Within MACE-MPA-0 (machine-learned potential), Cu2ZnHfSe4 [I-4] is found to have a C44 of 18.32 GPa.
Within LDA, omega-phase titanium is found to have a Debye temperature Θ_D from the average sound velocity of 459.2 K. When Ti (hcp, P63/mmc) is measured, the Debye temperature is 420 K (determined near 4 K).
CaPd2As2 [I4/mmm] (+3% biaxial strain in the (001) plane, other dimensions held) was studied in PBE, where its N(E) within ~0.2 eV of E_F equals 0.420 states/eV per atom, its ΔE vs. the undeformed cell equals 17.74 meV/atom and its average in-plane stress (tensile positive) equals 4.421 GPa.
YGaN2 [P4/mmm] (at 3 GPa) was studied in LDA, where its Hill shear modulus equals 116.8 GPa, its Young's modulus E in the Hill approximation equals 291.4 GPa, its C11 equals 362.8 GPa, its C12 equals 89.99 GPa, its C13 equals 118.4 GPa and its C33 equals 346.7 GPa.
A15 Nb3Sb (+2% biaxial strain in the (111) plane) was studied in PET-OMat-S (machine-learned potential), where its volume equals 19.2 Å3/atom. Measurements on unstrained Nb3Sb (Pm-3n) find a volume of 18.19 Å³/atom (diffraction).
Within EAM (force field), cobalt monoaluminide [P213] (-0.5% uniaxial strain along [001]) is found to have a ΔE vs. the undeformed cell of 0.014 meV/atom and a uniaxial tensile stress (negative in compression) of -0.288 GPa.
K2TlIn [F-43m] was studied in PBE+SOC, where its N(E) within ~0.2 eV of E_F equals 0.207 states/eV per atom and its avg. Fermi velocity v_F equals 4.764 10⁵ m/s.
InGaTe2 [I222] was studied in PET-MAD-S 1.6 (machine-learned potential), where its volume equals 31.0 Å3/atom.
Within PBE, L12 Au3Ni [Pm-3m] (at 4 GPa) is found to have a lowest zone-centre optic mode frequency (negative when imaginary) of 88.13 cm^-1.
Within LDA, Mo3Ir3Ge2Si [P-6] is found to have a N(E) within ~0.2 eV of E_F of 0.897 states/eV per atom.
Within CHGNet 0.3.0 (machine-learned potential), AlGaZnO4 [R3m] is found to have a lowest zone-centre optic mode frequency (negative when imaginary) of 99.01 cm^-1.
VReTe4 [P-6m2] (at 3 GPa) was studied in rVV10, where its lattice constant a equals 3.619 Å, its c lattice constant equals 13.15 Å, its density ρ equals 8.323 g/cm³, its mean nearest-neighbour distance equals 2.715 Å and its V-site bond length averaged over the 6 nearest neighbours equals 2.710 Å.